| Formula | Symmetry | Case | Functional | Remark | Result | expt. |
|---|---|---|---|---|---|---|
| NiPt3Al8 | Pm-3m | - | DFT-PBEsol | - | formation energy from the elements -0.77 eV per atom | - |
| Cd4SnGeO8 | C2/m | +0.5% isotropic strain within the (010) plane | DFT-HSE06 | without LO-TO splitting | highest optical phonon frequency at Γ 644 cm^-1 | - |
| Rb2PdH6 | Fm-3m | +1.6% uniaxial strain along [110], other dimensions held | DFT-r2SCAN | - | theoretical band-gap energy 3.85 eV | - |
| M'-lutetium tantalate | P2/c | -2.4% isotropic strain within the (100) plane | DFT-r2SCAN | - | average volume per atom 11.5 Å3/atom | unstrained LuTaO4 (P2/c): volume 11.92 Å³/atom (diffraction) |
| ZrHf2O6 | Cm | - | DFT-HSE06 | - | theoretical minimum direct band gap 5.828 eV | - |
| ZnGa2GeN4 | Pmm2 | - | DFT-PBEsol | - | theoretical band-gap energy 0.42 eV | ZnGa2GeN4 (alloy, P63mc): band gap 3.02 eV |
| LaCoPoO6 | P312 | - | DFT-HSE06 | - | softest optical mode frequency at q = 0 (negative if unstable) 113.8 cm^-1 | - |
| BaSrMgMoO6 | F-43m | - | DFT-HSE06 | - | theoretical band-gap energy 3.54 eV | - |
| PdAuO2 | C2/m | - | DFT-r2SCAN | - | mean bond length between the Au site and its 2 nearest neighbours 2.034 Å | - |
| B4CO4 | I-4 | at 2.5 GPa | PET-OMAD-S (machine-learned potential) | - | average lattice thermal conductivity at room temperature 143.6 W/m-K; lattice contribution to the thermal conductivity normal to the c axis at room temperature 149.6 W/m-K; c-axis lattice thermal conductivity at room temperature 131.7 W/m-K; orientation-averaged phonon thermal conductivity at room temperature for isotopically pure material 153.0 W/m-K | - |
| TiWC | P31m | - | DFT-HSE06 | - | theoretical band-gap energy 0.00 eV | - |
| InGaAlP2As | Cm | - | vdW-DF3-opt1 | - | electron effective mass m* 0.09 m0 | - |
| BiSbTe5 | Cm | uniaxial strain ∥ [010]: -2% | rVV10 | - | softest optical mode frequency at q = 0 (negative if unstable) 33.61 cm^-1 | - |
| Li2YBiTe4 | P2/m | - | DFT-r2SCAN | - | mean bond length between the Li site and its 6 nearest neighbours 3.067 Å | - |
| HgAlSeI | P3m1 | - | DFT-PBEsol | doubtful: it relaxed to a cell whose proportions differ from the given one's by over 8% | bulk modulus 18 GPa | - |
| Ca2Cu4Te3Se | Cm | at 3 GPa | DD-r²SCANH | - | theoretical band-gap energy 1.77 eV | - |
| Ba9Te2Se | C2/m | - | DFT-HSE06 | - | average DOS within approximately ±0.4 eV of the Fermi level 1.027 states/eV per atom | - |
| seleninyl fluoride | P21/m | - | PET-OMat-S+D3(BJ) (machine-learned potential) | without LO-TO splitting | highest optical phonon frequency at Γ 982 cm^-1 | - |
| ordered PbSe0.5Te0.5 | I-42d | - | DD-RSH-CAM+SOC | - | theoretical band-gap energy 0.84 eV | PbSe0.5Te0.5 (alloy, Fm-3m): band gap 0.3 eV (300 K, optical gap) |
| ScBiS3 | R3c | - | DFT (LDA) | - | average volume per atom 22.8 Å3/atom | - |
| Cu4Sn | I4/m | -1.6% isotropic strain within the (001) plane | optB88-vdW | - | average volume per atom 13.9 Å3/atom | - |
| NiSn | P6/mmm | - | HSE03 | without LO-TO splitting | highest optical phonon frequency at Γ 258 cm^-1 | - |
| Fe3CoNi2 | Pmmm | - | DFT-PBEsol | - | formation energy from the elements -0.01 eV per atom | - |
| Ag5H4F | R-3m | - | DFT-r2SCAN | - | electron effective mass m* 0.08 m0 | - |